We ran MACE-MPA-0 (machine-learned potential) on VMnIn2 (F-43m) and found that its volume is 17.9 Å³/atom.
We ran PET-OMat-S (machine-learned potential) on CdGa2Se2Te2 (C2, no. 5) and found that its volume is 30.4 Å³/atom.
We ran DFT-PBEsol on Ba2O6PbSn (C2/m, no. 12) and found that its volume is 14.8 Å³/atom.
We ran PET-OMat-S (machine-learned potential) on Cd3S3TeZn (P3m1, no. 156) ((0001) biaxial strain, ε = -3%) and found that its volume is 25.9 Å³/atom.
We ran PET-OMat-S (machine-learned potential) on FeMnSn2 (Fm-3m, no. 225) and found that its volume is 15.5 Å³/atom.
When B2Nb (R-3m, no. 166) is calculated with DFT (LDA), the volume is 10.2 Å³/atom.
When B3P2Sb (P3m1, no. 156) ((0001) biaxial strain, ε = +1%) is calculated with PET-OMat-S (machine-learned potential), the volume is 14.1 Å³/atom.
When ORa2Rb2S2 (Cm, no. 8) is calculated with PET-MAD-S 1.6 (machine-learned potential), the volume is 38.1 Å³/atom.
When GaLiS4Zn2 (I-42m, no. 121) (pressurized to 10 GPa) is calculated with optB88-vdW, the volume is 18.0 Å³/atom.
We ran HISS on Ag5Pt3 (R-3m, no. 166) and found that its volume is 16.4 Å³/atom.
When CuPd2Pt3 (P-3m1, no. 164) is calculated with OFR2, the volume is 14.4 Å³/atom.
When C3GePb3Sn (Cm, no. 8) is calculated with DFT-r2SCAN, the volume is 20.8 Å³/atom.
When Ca2IN (P6_3/mmc, no. 194) (pressurized to 1.5 GPa) is calculated with DFT-PBEsol, the volume is 21.4 Å³/atom.
When BAsO4 (F-43m) is calculated with MACE-MPA-0 (machine-learned potential), the volume is 15.9 Å³/atom. In the lab, BAsO4 (P3121) shows a volume of 10.25 Å³/atom (diffraction).
When BeCdSeTe (Cc) is calculated with TM, the volume is 24.4 Å³/atom.
We ran DFT-r2SCAN on BaWO4 (I41/amd) and found that its volume is 19.3 Å³/atom.
We ran DFT-HSE06 on O4SnZr (Pc, no. 7) and found that its volume is 11.7 Å³/atom.
We ran DFT-PBEsol on Ge3HfO8 (P2/m, no. 10) and found that its volume is 10.2 Å³/atom.
When AgIr2Ru3 (P3m1, no. 156) is calculated with r²SCAN+rVV10, the volume is 14.2 Å³/atom.
When I2OTa (C2/m, no. 12) is calculated with MACE-MPA-0+D3(BJ) (machine-learned potential), the volume is 26.9 Å³/atom. As measured, it has a volume of 26.61 Å³/atom (293 K, diffraction).
We ran DFT (LDA) on CaCsSb (P4/nmm, no. 129) and found that its volume is 39.6 Å³/atom.
We ran DFT-r2SCAN on O2STi2 (C2, no. 5) and found that its volume is 12.9 Å³/atom.
When Nb8Ni3Ru (C2/m, no. 12) ((001) biaxial strain, ε = -3%) is calculated with DFT-HSE06, the volume is 15.2 Å³/atom.
When Au4HfSc (P4/mmm, no. 123) is calculated with DFT-r2SCAN, the volume is 18.3 Å³/atom.